DFT results

Compound & Space group & Case & Method & Remark & Result & measured \\
\hline
Al$_{2}$PAs & R3m & +1% biaxial strain in the (0001) plane, other dimensions held & HSE06@PBE & - & calculated electronic band gap 2.1 eV & - \\
CuAu-ordered AlInAs$_{2}$ & - & - & GLLB-SC & - & hole effective mass m$_{h}$* harmonically averaged over directions 0.173 m_e & - \\
Si$_{3}$Ge$_{5}$ & Pm & - & PBEsol & - & V/N 22 Å3/atom & - \\
Mn5Ni3Al5 & R3m & - & PBE & - & maximum local spin moment 2.690 μ_B & - \\
Hf$_{3}$Ge$_{2}$ & P4/mbm & +2.4% uniaxial strain along [110] & PET-MAD-S 1.6 (machine-learned potential) & - & total energy per atom referenced to zero strain 4.259 meV/atom; stress along the uniaxial loading direction (positive for tension) 3.125 GPa & - \\
InAlN$_{2}$ & P3m1 & - & PBE+D3(BJ) & - & electron effective mass 0.13 m_e & - \\
HfW2TiO8 & Cmm2 & -1.5% biaxial strain in the (001) plane & PET-OMAD-S (machine-learned potential) & - & total energy per atom referenced to zero strain 4.663 meV/atom; ⟨σ$_{∥}$⟩ (tension positive) -4.362 GPa & - \\
Cd$_{7}$ZnS$_{4}$Te$_{4}$ & R3m & - & PBEsol & - & a-axis length 4.307 Å; c-axis length 85.25 Å; density ρ 5.423 g/cc; average nearest-neighbor distance ⟨d$_{NN}$⟩ 2.588 Å; d$_{min}$(Zn–first shell) 2.312 Å; first-shell Zn bond distance (max.) 2.546 Å & - \\
BaRbFe4As4 & Cmmm & no spin & PBE & - & a-axis length 5.490 Å; unit-cell edge length b 13.37 Å; c-axis length 5.488 Å; density ρ 6.148 g/cc; average nearest-neighbor distance ⟨d$_{NN}$⟩ 2.543 Å & - \\
GaAlO$_{3}$ & R32 & - & r²SCAN & - & elastic constant C$_{33}$ 433.6 GPa; elastic constant C$_{44}$ 113.0 GPa; isotropic Poisson ratio (VRH) 0.277; polycrystalline longitudinal elastic wave velocity v$_{l}$ 8.886 km/s; v$_{t}$ (polycrystal) 4.938 km/s; Debye temperature from elastic constants 785.1 K & - \\
ZnMn2Te4 & Fd-3m & -1.5% biaxial strain in the (111) plane & PBE & - & a-axis length 11.42 Å; density ρ 6.114 g/cc; average nearest-neighbor distance ⟨d$_{NN}$⟩ 2.678 Å; d$_{min}$(Zn–first shell) 2.645 Å; first-shell Zn bond distance (max.) 2.655 Å; ε$_{zz}$ (z normal to the (111) plane) 1.184 % & unstrained ZnMn2Te4 (spinel, Fd-3m): a = 11 Å (sample contains ZnTe and unknown impurity, X-ray diffraction) \\
TaN & P6$_{3}$/mmc & - & WC & - & N(E) within ~0.2 eV of E$_{F}$ 0.254 states/eV per atom & - \\
Ge$_{4}$SSe$_{3}$ & Pm & -3% biaxial strain in the (001) plane & rev-vdW-DF2 & doubtful: the gap is so narrow that the bands may be crossed or inverted & calculated electronic band gap 0.1 eV & GeS0.25Se0.75 (alloy, Pnma): band gap 1.27 eV (nanostructure, diffuse reflectance) \\
W$_{3}$MoO$_{12}$ & P4/mmm & +1% biaxial strain in the (110) plane & HSE06@PBE & - & calculated electronic band gap 1.8 eV & - \\
ZnGaAlO$_{4}$ & Imma & +1% biaxial strain in the (001) plane & HSE06@PBE & - & calculated smallest valence-to-conduction band gap at the same k-point 5.001 eV & - \\
Mo$_{4}$SSe$_{7}$ & Pm & -1.5% biaxial strain in the (001) plane & GFN1-xTB (tight binding) & doubtful: it relaxed to a cell whose proportions differ from the given one's by over 8% & V/N 19 Å3/atom & - \\
SiGe & F$\bar{4}$3m & on the lattice of SiSn & GFN1-xTB (tight binding) & - & polycrystalline shear modulus in the Voigt-Reuss-Hill approximation 26.43 GPa; modulus of elasticity (Hill average) 69.22 GPa; elastic constant C$_{11}$ 95.58 GPa; elastic constant C$_{12}$ 43.08 GPa; elastic constant C$_{44}$ 26.55 GPa; isotropic Poisson ratio (VRH) 0.310 & - \\
Na$_{2}$LiFeF$_{6}$ & P$\bar{3}$m1 & - & SevenNet-0 (machine-learned potential) & - & elastic constant C$_{11}$ 28.38 GPa; elastic constant C$_{12}$ -3.96 GPa; elastic constant C$_{13}$ -5.64 GPa; elastic constant C$_{33}$ 85.36 GPa; elastic constant C$_{44}$ -12.34 GPa & - \\
CrW$_{3}$C$_{2}$N$_{2}$ & Fmm2 & - & PBEsol & without LO-TO splitting & highest Γ-point phonon frequency 732 cm^-1 & - \\
PbVCSn & P3m1 & - & PET-OMat-S (machine-learned potential) & - & polycrystalline shear modulus in the Voigt-Reuss-Hill approximation 28.22 GPa; modulus of elasticity (Hill average) 73.73 GPa; elastic constant C$_{11}$ 105.0 GPa; elastic constant C$_{12}$ 42.13 GPa; elastic constant C$_{13}$ 38.60 GPa; elastic constant C$_{33}$ 122.7 GPa & - \\
SrY$_{2}$SnO$_{6}$ & R32 & - & HSE06@PBE & - & calculated smallest valence-to-conduction band gap at the same k-point 2.954 eV & - \\
cubic CsPbBr$_{3}$ & - & +1.5% biaxial strain in the (001) plane & PET-MAD-S 1.6 (machine-learned potential) & - & V/N 43 Å3/atom & unstrained CsPbBr3 (Pm-3m): volume 40.45 Å³/atom (diffraction) \\
In$_{4}$GaSb$_{5}$ & Imm2 & - & r²SCAN & - & calculated electronic band gap 0.0 eV & Ga0.2In0.8Sb (alloy, F-43m): band gap 0.23 eV (polycrystal, 300 K, electrical and optical) \\
In$_{4}$Ga$_{3}$AlN$_{8}$ & P$\bar{4}$ & - & PET-MAD-S 1.6 (machine-learned potential) & - & V/N 13 Å3/atom & - \\
HfW$_{2}$Mo$_{3}$N$_{6}$ & P$\bar{3}$m1 & at 8 GPa & PBEsol & - & N(E) within ~0.4 eV of E$_{F}$ 0.382 states/eV per atom & - \\
As & - & 2D form, +1% uniaxial strain in its plane, at right angles to a shortest lattice vector & LDA & doubtful: the gap is so narrow that the bands may be inverted & hole effective mass m$_{h}$* harmonically averaged over directions 0.043 m_e & - \\
SnPbSSe & Pm & -1.5% uniaxial strain along [010] & B3PW91 & - & calculated smallest valence-to-conduction band gap at the same k-point 1.775 eV & - \\
SnCdSi$_{2}$O$_{6}$ & C2/c & - & LDA & - & electron effective mass 1.69 m_e & - \\
omeiite (OsAs$_{2}$) & - & +1% biaxial strain in the (010) plane & LDA & without LO-TO splitting & highest Γ-point phonon frequency 319 cm^-1 & - \\
BaSrRu$_{2}$O$_{6}$ & Amm2 & -0.5% uniaxial strain along [001] & vdW-DF-cx & - & V/N 13 Å3/atom & - \\
PbSi$_{7}$C$_{8}$ & R3m & +0.5% biaxial strain in the (0001) plane & PBEsol & - & calculated electronic band gap 0.0 eV & - \\
SnPbGe$_{2}$Se$_{4}$ & Pm & - & LDA & - & hole effective mass m$_{h}$* harmonically averaged over directions 0.336 m_e & - \\